| Formula | Space group | Case | Theory | Mean atomic volume [Å³/atom] | experiment |
|---|---|---|---|---|---|
| Fe2Co2Al3Si | P4/mmm | P4/mmm order with 25% unlike pairs | PET-OMat-S (machine-learned potential) | 11.4 | - |
| lanthanum bismuth aluminum oxide (LaBiAl₂O₆) | Imm2, No. 44 | - | PBEsol | 10.8 | - |
| Zr₃NiLiCuAl₃ | P6̄2c, No. 190 | at 6 GPa | PBEsol | 15.5 | - |
| magnesium aluminum phosphide (MgAl₂P₂) | P6₃/mmc, No. 194 | - | PET-OMAD-S (machine-learned potential) | 19.3 | - |
| Ti-Nb-Mo-Ni compound Ti₂Nb₂MoNi | P4mm, No. 99 | -1.5% isotropic strain within the (110) plane | SevenNet-l3i5 (machine-learned potential) | 15.9 | - |
| yttrium aluminum indium nitride (Y₂AlInN₄) | Cmmm, No. 65 | - | HSE06 | 12.8 | - |
| vanadium boride (V₃B₄) | Immm, No. 71 | at 2 GPa | PET-OMAD-S (machine-learned potential) | 8.3 | V3B4 (Immm) at ambient pressure: volume = 8.52 Å³/atom (diffraction) |
| lanthanum ruthenium silicide (LaRu₂Si) | Cmcm, No. 63 | at 4 GPa | PET-MAD-S 1.6 (machine-learned potential) | 18.5 | - |
| C40 TaGe₂ | - | - | HISS | 15.7 | volume = 15.79 Å³/atom (diffraction) |
| Co-Au-Cu compound CoAu₄Cu₅ | P3m1, No. 156 | - | r2SCAN | 14.3 | - |
| Ti₄SeTe₇ | Pm, No. 6 | - | r2SCAN+rVV10 | 27.6 | - |
| ZrAgF6 | Fm-3m | - | PBEsol | 18.4 | - |
| Pt-Ag-Sn compound PtAg₂Sn₄ | C2/m, No. 12 | - | r2SCAN+SOC | 22.5 | - |
| nickel boride (Ni₃B₂) | Immm, No. 71 | -2% axial strain in the [001] direction | PET-OMat-S (machine-learned potential) | 8.5 | - |
| Co-Ag compound CoAg₆ | R3̄m, No. 166 | - | EAM (force field) | 16.3 | - |
| MnCo2Pt9 | P4/mmm | - | PBEsol | 14.2 | - |
| gold rhodium sulfide (AuRhS₂) | P2/c, No. 13 | - | vdW-DF3-opt1 | 18.3 | - |
| B₂NSb | R3m, No. 160 | - | PBEsol | 11.8 | - |
| Pt-Cu-Al compound Pt₂CuAl | P2/m, No. 10 | -2% axial strain in the [001] direction | PBEsol | 14.0 | - |
| VNb₃C₂N₂ | P3m1, No. 156 | - | PBEsol | 10.4 | - |
| Ta-Ni compound Ta₅Ni | C2/m, No. 12 | - | PET-OMat-S (machine-learned potential) | 17.1 | - |
| Mg-Cu-Sn compound MgCu₄Sn | F4̄3m, No. 216 | -0.75% axial strain in the [001] direction | PBEsol | 14.1 | - |
| BaMgAsH | P4/nmm, No. 129 | - | SCAN+rVV10 | 22.8 | - |
| tin telluride (SnTe₂) | P6₃mc, No. 186 | - | rev-vdW-DF2 | 31.4 | - |
| Ca-Au-Mg compound Ca₅Au₄Mg | P4/mmm, No. 123 | -1.2% axial strain in the [001] direction | SOGGA | 23.9 | - |
| nickel boride (NiB) | Cmcm, No. 63 | - | r2SCAN | 7.9 | volume = 8.02 Å³/atom (diffraction) |
| Rh4AuMg3 | P4/mmm | - | BEEF-vdW | 15.7 | - |
| Fe-Pt-Mn-Ni compound Fe₂PtMn₂Ni₂ | C2/m, No. 12 | - | PBEsol | 12.0 | - |
| Zr-Ta-Mn compound Zr₂TaMn₃ | P4/mmm, No. 123 | - | PBEsol | 14.9 | - |
| CBrN | Imm2, No. 44 | - | LDA | 22.0 | - |
| Cd₆S₅Te | R3, No. 146 | - | WC | 26.3 | - |
| indium zirconium nitride (InZrN₂) | R3̄m, No. 166 | - | r2SCAN | 12.6 | - |